formula & symmetry & system & method & remark & calculated band gap [eV] & lab value \\
\hline
Co3Pt2Ni4 & - & (100) film, about 11 Å thick (on the ordered crystal's own axes) & HSE06 & - & 0.00 & - \\
SrMgAu & Pnma & (010) surface, 4.5 Å film & PBEsol & - & 0.00 & - \\
orthorhombic PtGe (110) surface & - & 7.8 Å film & r2SCAN+SOC & - & 0.00 & bulk PtGe (Pnma): band gap 0 eV (a metal, no gap) \\
Rb$_2$LiAlF$_6$ (11$\bar{2}$0) surface & P$\bar{3}$m1 & 11.7 Å film & HSE06 & - & 7.43 & - \\
TiVCrMn (110) surface & P4mm & 8.2 Å film & HSE06 & - & 0.00 & - \\
Ba$_2$NiPtO$_6$ & P3m1 & - & evGW0@r2SCAN & - & 3.05 & - \\
Hf2Nb2Zn & I4/mmm & (110) surface, 7.0 Å film & optPBE-vdW & - & 0.00 & - \\
WSi$_2$C$_3$ (010) surface & Imm2 & 9.6 Å film & HISS & - & 0.00 & - \\
RuCo2Al3 & P4/mmm & - & HSE06 & - & 0.00 & - \\
YCu2Al2 & Fmmm & - & PBEsol & - & 0.00 & - \\
AlB2N3 & P63/mcm & sheet, 5 layers & HSE06 & - & 4.48 & - \\
InGa2P2Sb & Imm2 & (010) surface, 10.3 Å film & HSE06 & - & 0.72 & - \\
ZrTa$_8$Nb$_2$ (001) surface & C2/m & 21.4 Å film & PBEsol & - & 0.00 & - \\
Pd$_2$Au$_2$Bi & - & (100)-cut slab, about 14 Å thick (on the ordered crystal's own axes), with Pt for the outermost Au & HSE12 & - & 0.00 & - \\
MgScS$_2$ (11$\bar{2}$0) surface & R$\bar{3}$m & 7.2 Å film & mBEEF & - & 0.00 & - \\
ordered NbW$_{0.5}$Mo$_{1.5}$ (010) surface & Cmmm & 6.7 Å film & r2SCAN & - & 0.00 & - \\
HfSe (100) surface & I4$_1$md & 10.6 Å film & r2SCAN+rVV10 & doubtful: the gap is so narrow that the bands may be crossed or inverted & 0.09 & - \\
V2TiGa2 & P4/mbm & - & HSE12s & - & 0.00 & - \\
Ba$_2$LaAg$_6$ & - & (10$\bar{1}$0)-cut slab, about 7 Å thick ({11-20} on the underlying hexagonal axes), with Cd for the outermost Ag & WC & - & 0.00 & - \\
Rb$_6$Li$_2$Ag$_4$BiSb$_3$ & Cm & - & HSE06 & - & 1.29 & - \\
NaCl-type ThC & - & - & r2SCAN+SOC & - & 0.00 & band gap 0 eV (a metal, no gap) \\
Y$_2$AuP$_2$O & C2/m & - & HSE06 & - & 0.00 & - \\
BeZn$_3$S$_4$ & P$\bar{4}$3m & - & HSE06 & - & 3.96 & - \\
Ta4SeS11 & Pm & - & vdW-DF-C09 & - & 0.00 & - \\